Computed values

Within rev-vdW-DF2, Hf3SnZr4S16 [C2/m] is found to have a heat of formation of -1.61 eV/atom.

Ba substituting for K in K2ZrO3 [Pnma] (1 in 8) was studied in WC (remark: doubtful: it includes the strain energy of another functional's geometry), where its substitution energy E_sub equals 0.32 eV.

the Co2Ag (110) surface [I4/mmm] (5.7-Å-thick slab) was studied in DFT (PBEsol), where its net magnetic moment μ equals 1.19 μB/atom.

Mn5O8 [C2/m] was studied in r2SCAN meta-GGA, where its largest local magnetic moment (spin contribution) equals 3.778 μB. Measurements on it find an ordered moment of 2.4 μB (for Mn, 9 K, neutron powder diffraction).

Within DFT-LDA, the (010) surface of CaHfSi2 [Amm2] (10.0 Å film) is found to have a calculated band gap E_g of 0.00 eV.

Hf substituting for Ta (6-fold site) in Ta2VN3 [P-6] (16.7% Hf) was studied in r2SCAN+rVV10, where its density of electronic states g(E) within roughly 0.4 eV on either side of the Fermi level equals 0.163 states/eV per atom.

Within PET-MAD-S 1.6 (machine-learned potential), a 2D sheet of Ga3Te2S is found to have a highest Gamma-point phonon wavenumber of the calculated cell of 336.7 cm-1.

hcp Mg was studied in DFT-LDA, where its mean atomic volume equals 21.5 Å³ per atom. In the lab, it shows a volume of 23.24 Å³/atom (diffraction).

Within r2SCAN+D3(BJ)-ATM, a P-on-S substitution (PS) (next to 2 Ta and 1 W) in TaW2MoS8 [Pmm2] (1 out of 16) is found to have a density of electronic states g(E) within roughly 0.4 eV on either side of the Fermi level of 0.230 states/eV per atom.

Within DFT-LDA, Ti3Ta3Al2C4 [P-3m1] is found to have a density of electronic states g(E) within roughly 0.4 eV on either side of the Fermi level of 0.295 states/eV per atom.

HfZrNbN3 [P3m1] was studied in r2SCAN meta-GGA, where its calculated band gap E_g equals 0.00 eV.

Within MACE-MPA-0 (machine-learned potential), Cd2ZnHgSSe3 [Pm] is found to have a heat of formation of -0.55 eV/atom.

SiGe3N4O2 [P1] was studied in r2SCAN meta-GGA, where its mean separation ⟨d⟩ between silicon and its 4 closest neighbors equals 1.703 Å.

A 2D sheet of ordered BiBr1.5I1.5 [Cm] (number of layers: 1) was studied in DFT-LDA (remark: doubtful), where its hole effective mass m_h* harmonically averaged over directions equals 2.074 mₑ.

Within DFT (PBEsol), the CoNiSi4 (101) surface [P4/mmm] (12.3-Å-thick slab) is found to have a nearest-neighbor distance averaged over all atoms of 2.285 Å, a film thickness t from the outermost nuclear positions of 10.60 Å and a min. internuclear distance of 2.253 Å.

ZrPtGe [F-43m] was studied in HSE06 hybrid DFT, where its calculated minimum direct energy gap equals 2.516 eV.